Calculated properties

CsRb3CaP [#129] by r²SCAN -> volume 62.5 Å³ per atom
ReAlSi [#107], temperature: 300 by Boltzmann equation in PET-MAD, on a structure that the potential relaxed and DFT didn't -> mean lattice thermal conductivity at 300 K by the Boltzmann equation in a learned potential 21.96 W/(m K), lattice thermal conductivity in its best direction at 300 K by the Boltzmann equation in a learned potential 22.41 W/(m K), lattice thermal conductivity in its worst direction at 300 K by the Boltzmann equation in a learned potential 21.05 W/(m K), ratio of the best direction's lattice thermal conductivity to the worst's at 300 K by the Boltzmann equation in a learned potential 1.06, mean lattice thermal conductivity with one isotope of each element at 300 K by the Boltzmann equation in a learned potential 22.16 W/(m K), mean width of the phonons, as a share of their frequency, at 300 K by the Boltzmann equation in a learned potential 0.70 %
zinc germanate [#122] by r²SCAN -> bulk modulus 123 GPa; vs experimental value: Zn2GeO4 (R-3): bulk modulus 117.8 GPa (powder, 295 K, synchrotron X-ray diffraction in a diamond anvil cell)
CaYbSi [F-43m] by r2SCAN+rVV10 (remark: the magnetic order is undecided) -> magnetic moment 0.04 μB per atom
ScSbTe3 [#15] by HSE -> computed band gap 1.01 eV
ZnAl2GeSb4 [#121] by r²SCAN -> bulk modulus 54 GPa
VNiPt2 [#59] by r²SCAN -> bulk modulus 263 GPa
BaSr3Mn4O12 [R-3m] by r²SCAN (remark: without LO-TO splitting) -> highest zone-center phonon 770 cm⁻¹